First-principles data

HSE06 gives Zn<sub>3</sub>P<sub>2</sub>S<sub>8</sub> (P-4n2) (on the r2SCAN structure) a computed energy band gap of 3.5 eV. When it is measured, the band gap is 3.12 eV (optical).